Calculated properties

MgS (#186)
functional: LDA
calculated direct band gap: 3.199 eV

Bi2Ge2O7 (#12)
functional: B3PW91
calculated direct band gap: 3.522 eV

wurtzite CdO, +3% (10-10) biaxial strain
functional: HISS
calculated direct band gap: 1.818 eV
E_strain: 9.594 meV per atom
average of the two in-plane principal stresses (tension taken as positive): 3.305 GPa
measured: unstrained CdO (Fm-3m): smallest direct gap = 2.3 eV (approximate)

ZnAlAsS (R3m)
functional: HSEsol
calculated direct band gap: 2.137 eV

Zn4S2SeTe (#6), uniaxially strained by -1.6% along [100]
functional: PBEsol
calculated direct band gap: 0.971 eV

SrCa2As2 (#164)
functional: r2SCAN
calculated direct band gap: 2.298 eV

K2NaLiZn2Se4 (#21), keeping the K2NaLiZn2Te4 lattice
functional: HISS
calculated direct band gap: 2.472 eV

OsSbS (#14)
functional: mBJ
calculated direct band gap: 1.461 eV
measured: band gap = 1.2 eV (powder, 300 K, handbook value)

BN (Fmm2)
functional: vdW-DF3-opt2
calculated direct band gap: 4.522 eV
measured: BN (hexagonal (h-BN), P63/mmc): smallest direct gap = 6.4 eV (film, 300 K, photocurrent spectroscopy)

ZnTlAlS4 (#82)
functional: LDA
calculated direct band gap: 1.318 eV

LiTlCl2 (Cmcm)
functional: sX-LDA
calculated direct band gap: 4.178 eV

Ga2GeTe (#122), +3% (001) biaxial strain
functional: CAM-B3LYP
calculated direct band gap: 2.690 eV
E_strain: 13.93 meV per atom
average of the two in-plane principal stresses (tension taken as positive): 2.674 GPa